| crystal | symmetry | case | theory | cell volume per atom [A^3/atom] | measured |
|---|---|---|---|---|---|
| hexagonal Al₂Ag₃Sr | P6/mmm | - | r2SCAN meta-GGA | 20.6 | - |
| Rb3TaTe4 | I-43m | no spin | DFT (PBE) | 45.0 | - |
| cubic Sn₂Rb₂O₃ | I2₁3 | - | r2SCAN+rVV10 | 22.5 | Sn2Rb2O3 (R-3m): volume = 23.07 Å³/atom (diffraction) |
| Zn4TlAs3 | Amm2 | - | r2SCAN meta-GGA | 22.3 | - |
| monoclinic TiMnK₂S₄ | C2 | - | DFT (PBE) | 28.3 | - |
| LiMn(PO4)(OH) | P-1 | - | r2SCAN meta-GGA | 9.6 | - |
| rhombohedral SnCaF₆ | R-3 | - | r2SCAN+U | 17.1 | - |
| Sr2FeSnO6 | P21/c | - | r2SCAN+U | 12.4 | - |
| TaCo3B2 | P6/mmm | - | r2SCAN meta-GGA | 9.7 | - |
| MoN | Cmce | - | r2SCAN meta-GGA | 10.1 | MoN (P63mc): volume = 10.01 Å³/atom (diffraction) |
| monoclinic Ag₃LiTe₂ | P2₁ | - | r2SCAN+rVV10 | 22.3 | - |
| orthorhombic BeMnNb | Imma | - | r2SCAN meta-GGA | 13.0 | - |
| orthorhombic EuO₂C₂N₂ | Fdd2 | - | r2SCAN+rVV10 | 13.8 | - |
| KTlMnO4 | P-3m1 | - | r2SCAN meta-GGA | 17.1 | - |
| triclinic Co₃NiZnO₈ | P-1 | - | r2SCAN+U | 10.1 | - |
| tetragonal BiPbO₂F | P4/nmm | - | optB86b-vdW | 17.3 | - |
| Mo2S3 | P21/m | - | r2SCAN+D4 | 16.5 | volume = 16.48 Å³/atom (diffraction) |
| proustite Ag₃AsS₃ | - | - | r2SCAN meta-GGA | 21.7 | volume = 20.83 Å³/atom (35 K, diffraction) |
| orthorhombic NiCs₂As₂ | Cmcm | - | r2SCAN meta-GGA | 32.4 | - |
| orthorhombic MnOF | Cmmm | - | r2SCAN+rVV10 | 10.9 | - |
| Fe2CuGe2 | Pmma | - | DFT (PBE) | 13.4 | volume = 13.39 Å³/atom (diffraction) |
| MgMnCu2P2 | Pmn21 | - | r2SCAN meta-GGA | 14.2 | - |
| monoclinic Pt₅Se₈ | C2/m | - | r2SCAN meta-GGA | 21.9 | - |
| MnGe2F6 | Ibam | - | r2SCAN+U | 15.8 | - |
| monoclinic TaTiRb₂Te₆ | P2/c | - | r2SCAN+rVV10 | 33.5 | - |
| ThMn12-type Fe₁₂Y | - | - | DFT (PBE) | 12.8 | - |
| PtCuBe2 | P21 | - | r2SCAN meta-GGA | 10.9 | - |
| rhombohedral OsGaSr₂O₆ | R-3m | - | r2SCAN+rVV10 | 12.0 | - |
| tetragonal CoCaAsH | P4/nmm | - | r2SCAN meta-GGA | 14.8 | - |
| Mg3Be2Si5N10 | P1 | - | r2SCAN meta-GGA | 9.7 | - |
| full-Heusler InHfRh₂ | - | - | r2SCAN meta-GGA | 16.7 | - |
| monoclinic K₂S₂O₇ | Cm | - | DFT (PBE) | 20.1 | K2S2O7 (C2/c): volume = 14.95 Å³/atom (diffraction) |